tetragonal bismuth oxytelluride (I4/mmm, no. 139), biaxially strained by -0.8% in the (001) plane / MACE-MPA-0 (machine-learned potential) (remark: without LO-TO splitting) / maximum zone-center phonon frequency (no LO-TO splitting): 407 cm⁻¹
tetragonal InAgMg2Te4 (I-42m, no. 121) / r²SCAN (remark: without LO-TO splitting) / maximum zone-center phonon frequency (no LO-TO splitting): 254 cm⁻¹
tungstenite (tungsten disulfide) (P6_3/mmc, no. 194), shear strain of +6.75% between the [0001] and [1-100] directions / r2SCAN+D3(BJ) (remark: without LO-TO splitting) / maximum zone-center phonon frequency (no LO-TO splitting): 446 cm⁻¹; vs experimental value: WS2 (P63/mmc): highest zone-centre phonon 438 cm⁻¹ (at 300 K, by infrared reflectance, on a pressed pellet)
trigonal Zr3SSe5 (P3m1, no. 156), biaxially strained by +2% in the (0001) plane, cell otherwise fixed / GFN1-xTB (tight binding) (remark: doubtful: it relaxed to a cell whose proportions differ from the given one's by over 8%; without LO-TO splitting) / maximum zone-center phonon frequency (no LO-TO splitting): 240 cm⁻¹